Rn (Im-3m), at 6 gigapascals; TASK; theoretical minimum vertical band gap: 7.504 eV
LaAu$_{2}$ScO$_{4}$ (C2/m); HSE06 hybrid DFT; theoretical minimum vertical band gap: 3.381 eV
C$_{8}$H$_{4}$Cr$_{2}$Te$_{8}$P$_{2}$ (Cmce); r2SCAN+rVV10; theoretical minimum vertical band gap: 0.644 eV
Ag$_{2}$VPO$_{6}$ (C2/m), +2% biaxial strain in (100), no Poisson relaxation; HSE06 hybrid DFT; theoretical minimum vertical band gap: 3.479 eV; E$_{strain}$: 5.760 meV/atom; average of the two in-plane principal stresses (tension taken as positive): 3.974 GPa
Rb$_{2}$NaTa$_{3}$O$_{9}$ (P-3m1); DFT-LDA; theoretical minimum vertical band gap: 2.264 eV
C40 CrSi2 (P6222), +1% uniaxial strain along [11-20]; r2SCAN meta-GGA; theoretical minimum vertical band gap: 0.761 eV; vs experiment: unstrained CrSi2 (P6222): smallest direct gap = 0.67 eV (optical absorption)
ordered LaYO$_{2}$I$_{1.5}$Br$_{0.5}$ (I4mm), using the La$_{2}$Bi$_{2}$O$_{4}$I$_{3}$Br cell parameters; OFR2; theoretical minimum vertical band gap: 3.683 eV
Sr2MgO2I2 (C2/m), +1% biaxial strain in the (001) plane; HSE06 hybrid DFT; theoretical minimum vertical band gap: 4.533 eV; E$_{strain}$: 1.314 meV/atom; average of the two in-plane principal stresses (tension taken as positive): 0.842 GPa
ordered ZrAuAl$_{0.25}$Ga$_{0.75}$ (P-43m); r2SCAN meta-GGA; theoretical minimum vertical band gap: 0.825 eV
α-GeSe, +3% biaxial strain in (001), no Poisson relaxation; PBEsol0; theoretical minimum vertical band gap: 2.293 eV; vs experiment: unstrained GeSe (Pnma): smallest direct gap = 1.15 eV (single crystal, room-temperature absorption)
Al5InP2As4 (P3m1), +1% uniaxial strain along [1-100]; evGW@r2SCAN; theoretical minimum vertical band gap: 2.134 eV
MgBi2O6 (P-31m); HSE06 hybrid DFT; theoretical minimum vertical band gap: 2.078 eV; G$_{VRH}$: 50.46 GPa; E$_{Hill}$: 131.1 GPa; stiffness matrix element C11: 232.5 GPa; stiffness matrix element C12: 123.8 GPa; stiffness matrix element C13: 57.91 GPa; vs experiment: MgBi2O6 (P42/mnm): optical gap = 1.61 eV (diffuse reflectance)
CClN (I4mm), at 3 gigapascals; BLYP+D3; theoretical minimum vertical band gap: 4.317 eV
TiPt2S5Se (Cm), +0.75% uniaxial strain along [100]; mBEEF; theoretical minimum vertical band gap: 0.978 eV
C4H10Se (P21), at 3 GPa; DD-r2SCANH; theoretical minimum vertical band gap: 5.883 eV
Pb₆SSeTe₄ (Cm), -3% biaxial strain in the (100) plane, other dimensions held; HSE06 hybrid DFT; theoretical minimum vertical band gap: 0.724 eV; E$_{strain}$: 20.84 meV/atom; average of the two in-plane principal stresses (tension taken as positive): -3.935 GPa